First-principles data

HSE06 gives magnesium manganese hydride (Mg2MnH7) [#42] a calculated bandgap of 3.8 eV.
HSE06 gives CsRb2AuN6 [#125] a calculated bandgap of 2.8 eV.
r2SCAN+U+rVV10 gives α-CrF4 a calculated bandgap of 1.5 eV.
HSE06 gives BeHCl [#14] a calculated bandgap of 6.5 eV.
PBE predicts that manganese iron cobalt boride (Mn2Fe3Co4B2) [#65] has a calculated bandgap of 0.0 eV.
HSE06 gives tetragonal LiYO2 [I41/amd] a calculated bandgap of 6.0 eV.
HSE06 predicts that rubidium lutetium fluoride (RbLuF4) [#166] has a calculated bandgap of 8.9 eV.
HSE06 gives sodium lutetium palladium fluoride (NaLuPd2F8) [#97] a calculated bandgap of 3.3 eV.
HSE06 predicts that SiTe2 [C222] has a calculated bandgap of 1.3 eV.
HSE06 predicts that rocksalt LaP has a calculated bandgap of 0.1 eV.
r2SCAN gives lutetium gold carbide (Lu3AuC) [#221] a calculated bandgap of 0.0 eV.
DD-RSH-CAM predicts that barium thulium sulfide (Ba3Tm2S6) [#167] (remark: 4f levels left out) has a calculated bandgap of 3.8 eV.
HSE06 gives nickel iron fluoride (NiFeF5) [#2] a calculated bandgap of 4.2 eV.
r2SCAN gives Ba4Cu2ZnMoO10 [Fmm2] a calculated bandgap of 0.0 eV.
r2SCAN predicts that lanthanum tungsten nitride (LaWN3) [#33] has a calculated bandgap of 0.9 eV. In experiments on LaWN3 (R3c), the band gap is 1.2 eV (powder).
r2SCAN gives lanthanum iridium oxide (La2IrO6) [#13] a calculated bandgap of 1.0 eV.
HSE06 predicts that zinc beryllium sulfide (ZnBe4S5) [#160] has a calculated bandgap of 3.5 eV.
r2SCAN gives neodymium tungsten nitride (Nd3W2N6) [#139] (remark: 4f levels left out) a calculated bandgap of 0.0 eV.
PBEsol predicts that lanthanum gallium germanide (La4Ga9Ge) [#38] has a calculated bandgap of 0.0 eV.
PBE predicts that the Mn-Ni-Rh-Cu compound Mn2Ni4RhCu [#139] has a calculated bandgap of 0.0 eV.
r2SCAN+rVV10 gives HgAgSBr [#10] a calculated bandgap of 1.5 eV.
HSE06 gives ordered Rb0.6Na0.4LuO2 [#166] a calculated bandgap of 5.1 eV.
DD-r2SCANH with spin-orbit coupling predicts that PtCs6SeI2 [#99] has a calculated bandgap of 3.2 eV.
r2SCAN+U predicts that CoH3F6 [#2] has a calculated bandgap of 2.6 eV.
r2SCAN gives baddeleyite-type ScOF a calculated bandgap of 5.0 eV.
HSEsol gives strontium bromide (Sr2Br3) [#186] a calculated bandgap of 1.2 eV.
HSE06 gives zirconium titanium vanadium oxide (Zr2TiVO8) [#121] a calculated bandgap of 2.1 eV.
HSE06 gives orthorhombic KH2PO4 a calculated bandgap of 7.2 eV. In the lab, KH2PO4 (I-42d) shows a band gap of 7.0 eV (298 K).
r2SCAN+rVV10 gives lithium technetium iodide (Li2TcI6) [#12] a calculated bandgap of 0.0 eV.
HSEsol predicts that calcium lutetium selenide (CaLu2Se4) [#12] has a calculated bandgap of 2.4 eV.
DD-r2SCANH with spin-orbit coupling predicts that thallium gold niobium oxide (Tl2AuNbO4) [#38] has a calculated bandgap of 2.6 eV.
r2SCAN predicts that Be2B2O3 [#141] has a calculated bandgap of 0.0 eV.